Calculated properties

crystal & symmetry & system & functional & remark & result & experimental value \\
\hline
CaCu4P2 & R-3m & - & MACE-MPA-0 (machine-learned potential) & without LO-TO splitting & maximum zone-center phonon frequency (no LO-TO splitting) 270 1/cm & - \\
ScAlN2 & P4/mmm & +2.4% biaxial strain in the (001) plane & WC & - & theoretical smallest direct gap 0.638 eV & - \\
CuSnO3 & Pnma & - & LDA+U & - & total magnetic moment per atom 0.21 μB per atom & - \\
SrYPb4 & I-4m2 & - & WC & - & cell volume per atom 32.3 Å³/atom & - \\
InBiTa2O8 & P-1 & - & r²SCAN & - & cell volume per atom 12.8 Å³/atom & - \\
Lu4O4H3F & Pm & - & GGA-PBEsol & - & polycrystalline longitudinal sound velocity 4.827 km s⁻¹; S-wave velocity of the polycrystalline material 2.590 km s⁻¹; ΘD (elastic) 378.9 K & - \\
ZrPt2S2Te4 & P3m1 & - & r2SCAN+rVV10 & - & ΔHf -0.60 eV atom⁻¹ & - \\
Sr2MnMgO2Se2 & Cm & - & HSE & - & theoretical band gap Eg 3.16 eV & - \\
Zr3Te2 & I4/mmm & - & HSEsol & - & density of states N(E) averaged over approximately EF ± 0.2 eV 0.318 states/eV per atom & - \\
Nb & Im-3m & +2% biaxial strain in the (001) plane & SevenNet-0 (machine-learned potential) & - & cell volume per atom 18.5 Å³/atom & unstrained Nb (Im-3m): volume = 17.98 Å³/atom (diffraction) \\
NiSi2 & Fm-3m & +2.4% biaxial strain in the (111) plane & DFT-LDA & - & density of states N(E) averaged over approximately EF ± 0.2 eV 0.312 states/eV per atom; mean Fermi velocity ⟨vF⟩ 6.733 10⁵ m/s; Drude plasma energy ħω_p averaged over directions 5.819 eV; intraband plasma energy for polarisation parallel to the basal plane 5.960 eV; c-axis Drude plasma frequency 5.527 eV; orientation-averaged ρλ product 11.90 10⁻¹⁶ Ω m² & unstrained NiSi2 (Fm-3m): plasma energy = 4.6 eV (Drude fit to optical constants); unstrained NiSi2 (Fm-3m): plasma energy = 4.6 eV \\
NiGa2S4 & C2/m & - & r2SCANh & - & theoretical band gap Eg 1.80 eV & NiGa2S4 (trigonal layered, P-3m1): optical gap = 1.5 eV (single crystal, reflectance with Kramers-Kronig analysis) \\
Pd3Sn & Pmmn & - & r²SCAN & without LO-TO splitting & maximum zone-center phonon frequency (no LO-TO splitting) 202 1/cm & - \\
BaMgC2O6 & R-3 & on the lattice of SrMgC2O6 & HSEsol & - & theoretical band gap Eg 6.19 eV & - \\
Ca2GdO3 & P-3m1 & - & HSE & not the ground state & ΔHf -2.88 eV atom⁻¹ & - \\
KAlSbH & R3m & +2% biaxial strain in the (0001) plane, other dimensions held & GGA-PBEsol & - & wavenumber of the lowest-lying optical phonon at the Brillouin zone centre (negative if imaginary) 78.27 1/cm; direction-averaged optical dielectric constant 7.202; directionally averaged long-wavelength refractive index 2.684; birefringence Δn (ne − no) -0.767 & - \\